Calculated properties

ilmenite MgTiO3 by DFT (PBEsol) -> elastic constant C33 270.6 GPa, elastic constant C44 82.36 GPa, Poisson's ratio (Hill average) 0.281, longitudinal speed of sound in a polycrystal 8.686 km/s, transverse speed of sound in a polycrystal 4.795 km/s, elastic Debye temperature 733.5 K; vs experimental value: longitudinal speed of sound = 8.38 km/s (ilmenite structure, polycrystal), transverse speed of sound = 4.49 km/s (ilmenite structure, polycrystal), Debye temperature = 687 K (from elastic constants, from the density and sound velocities measured by Liebermann)
rhombohedral Ni3Sn2O2 [R-3m] by PET-MAD-S 1.6 (machine-learned potential) -> volume 14.5 Å³/atom